Simulation summary

| Compound | Space group | System | measured | Method | Remark | Result |
|---|---|---|---|---|---|---|
| NbN | I41md | - | NbN (δ, cubic, Fm-3m): band gap 0 eV (a metal, no gap) | HSE06@PBE | - | calculated electronic band gap 0.91 eV |
| orthorhombic NiGe (001) surface | - | 11.5 Å thick | - | LDA | - | electronic DOS in a window of about ±0.2 eV centered on the Fermi energy 0.459 states/eV per atom |
| Li2NbBiO6 | R3 | - | - | MACE-MPA-0 (machine-learned potential) | doubtful: the cell and its end members may not have kept one structure | formation energy referenced to the R3̄ phases of LiNbO₃ and LiBiO₃ 21.54 meV/atom |
| orthorhombic VNbTaN₃ | Amm2 | neutral vanadium vacancy, 30-atom simulation cell | - | r2SCAN | - | electronic DOS in a window of about ±0.4 eV centered on the Fermi energy 0.260 states/eV per atom |
| NbSiC2 | P3m1 | - | - | PBEsol | doubtful | electronic DOS in a window of about ±0.4 eV centered on the Fermi energy 0.454 states/eV per atom |
| YScInN3 | P3m1 | (11-20) surface, 10.0 Å film | - | PBEsol | - | calculated lowest direct band-gap energy E_dir 0.988 eV |
| cubic NbTaLi₂O₆ | Fm3̄m | - | - | PBEsol | - | orientationally averaged electronic relative permittivity εr,∞ 5.726; n∞ (orientational average) 2.393; optical anisotropy Δn (ne − no) 0.000 |
| rhombohedral GeSb₂Te₄ | R3̄m | neutral Te-on-Sb antisite, supercell size: 28 atoms, reference: pure elements | - | LDA | doubtful: it includes the strain energy of another functional's geometry | defect formation enthalpy ΔHf -0.08 eV |
| monoclinic Pb₄S₂SeTe | P2/m | - | - | MACE-MPA-0 (machine-learned potential) | - | ΔEf -0.50 eV/atom |
| hexagonal MoSSe | P6̄m2 | neutral Se-on-S antisite, biaxially strained by +2% in the (0001) plane, supercell of 24 atoms, pure-element chemical potentials | - | rSCAN | doubtful: it includes the strain energy of another functional's geometry | defect formation enthalpy ΔHf 0.30 eV |
| α-SnO | - | atomically thin sheet, 2-layer slab | - | PBE+D3(BJ) | - | cleavage energy 0.57 J m-2 |
| WSiGe | Pmmn | (010) surface, 16.0 Å film | - | PBEsol | - | calculated electronic band gap 0.00 eV |
| orthorhombic Ni₂Pd₃PtSi₃ (010) surface | Amm2 | 5.3 Å thick | - | LDA | - | E_vac − EF 4.77 eV |
| Ge2SSe | Pmc21 | sheet, 2 layers | Ge2SSe (alloy, Pnma): ionisation energy 5.6 eV (XPS) | LDA | doubtful | ionisation energy 4.62 eV |
| rhombohedral ordered In₀.₅Al₀.₅Sb (112̄0) surface | R3m | 9.1 Å thick | - | SCAN | - | CBM depth below vacuum 3.95 eV |
| triclinic SnSi₂Ge₃ | P1 | substitutional Ga on the Sn site (site 2 of 2), 1 out of 4 | - | optB88-vdW | - | calculated highest occupied to lowest unoccupied eigenvalue gap 0.000 eV |